As measured, unstrained MgTa2O6 (P42/mnm) has a static permittivity of 30.5 (powder, microwave dielectric measurement). With r2SCAN meta-GGA, we obtain for trirutile-type MgTa2O6 (biaxially strained by +3% in the (001) plane) a low-frequency dielectric constant of 37.6. Calculations on Be2CdZn2Se5 [R3m] with r2SCAN meta-GGA yield a low-frequency dielectric constant of 9.2. With DFT-LDA, we obtain for NaAg3TiSe4 [P-43m] a low-frequency dielectric constant of 8.0. As measured, unstrained AgTaO3 (R3c) has a static permittivity of 150 (powder, dielectric measurement at 1 MHz). With DFT (PBEsol), we obtain for AgTaO3 [C2/m] (biaxially strained by -0.8% in the (010) plane) a low-frequency dielectric constant of 14.3.